Crystal  Symmetry  Case  Theory  Average volume per atom [Å³ per atom]  expt.
full-Heusler TiRu2Al  -  -  GGA-PBEsol  13.7  -
Si5C3  Cm, #8  biaxially strained by -0.8% in the (001) plane  GGA-PBEsol  12.4  -
Li5NCl2  R-3m, #166  uniaxial strain ∥ [1-100]: +0.75%  GGA-PBEsol  13.4  -
SnSeTe  P3m1, #156  biaxially strained by -1% in the (0001) plane  PBE+D3(BJ)  26.9  -
ordered KCl0.75Br0.25  Pmmm, #47  biaxially strained by +2.4% in the (010) plane  DFT-LDA  25.9  -
Pd5Hg  P3m1, #156  biaxially strained by +1% in the (11-20) plane  SevenNet-0 (machine-learned potential)  16.6  -
ordered Ge0.75Si0.25  P-4m2, #115  -  GGA-PBEsol  22.2  -
HfTi2VO8  Pm, #6  -  MACE-MPA-0 (machine-learned potential)  11.2  -
Ga3PAsSb  Cm, #8  -  GGA-PBE  25.0  -
InScS3  P63/mmc, #194  -  DFT-LDA  22.1  -
Fe6Co6PtNi  P4mm  -1.5% uniaxial strain along [100]  EAM (force field)  11.4  -
Ba4Bi3  I-43d, #220  biaxially strained by +0.75% in the (111) plane  CHGNet 0.3.0 (machine-learned potential)  45.3  unstrained Ba4Bi3 (I-43d): volume = 41.94 Å³/atom (diffraction)